DFT results

K2HgGeSe4 [I-42m] by GW (G₀W₀@PBEsol) => calculated Eg (direct) 2.774 eV
NaYTl2Cl6(11-20) surface [R-3], film 7.5 angstroms in thickness by HISS => calculated Eg (direct) 5.518 eV
Pb2SSe(110) surface [I4_1/amd], film 10.6 angstroms in thickness by LAK => calculated Eg (direct) 0.480 eV; vs lab value: bulk PbS0.5Se0.5 (alloy, Fm-3m): band gap = 0.33 eV (300 K)
BeHgS2 [Pmn21], (010) surface, 15.3 Å film by r2SCAN => calculated Eg (direct) 1.513 eV
LiTl2GaF6(11-20) surface [P-3m1], film 5.9 angstroms in thickness by HSE06 => calculated Eg (direct) 5.944 eV
MgBeZn2Te4(11-20) surface [P3m1], film 4.2 angstroms in thickness by HISS => calculated Eg (direct) 4.084 eV
Ag2SbF8(001) surface [C2/m], film 8.8 angstroms in thickness by BEEF-vdW (remark: doubtful: the gap is so narrow that the bands may be crossed or inverted) => calculated Eg (direct) 0.150 eV
Sc2InAlN4(110) surface [P4/mmm], film 8.9 angstroms in thickness by r2SCAN => calculated Eg (direct) 0.807 eV
MgGa2Te4 [R-3m], free-standing 2D crystal, 2 layers thick by r²SCAN+rVV10 => calculated Eg (direct) 0.393 eV
MgZnSe2(100) surface [Pmn2_1], film 10.2 angstroms in thickness by HSE06 => calculated Eg (direct) 3.240 eV
RbScO2(110) surface [I-42d], film 6.3 angstroms in thickness by HISS => calculated Eg (direct) 4.460 eV
Nb2Sn3S6Se4 [Cm], free-standing 2D crystal, layer number N = 1 by HISS => calculated Eg (direct) 0.748 eV
rutile MgF2 [P42/mnm], (110) surface, 16.4 Å film by AM05 => calculated Eg (direct) 5.767 eV; vs lab value: bulk MgF2 (P42/mnm): band gap = 12.4 eV (reflectance)
CsGeBiBr6 [P312], (11-20) surface, 3.6 Å film by HSE06 => calculated Eg (direct) 3.299 eV
Mg2HgZn2Te5 [Imm2], (100) surface, 6.7 Å film by SOGGA => calculated Eg (direct) 1.711 eV
ScIn2AlN4 [I-4], (100) surface, 12.0 Å film by HSE06 => calculated Eg (direct) 0.814 eV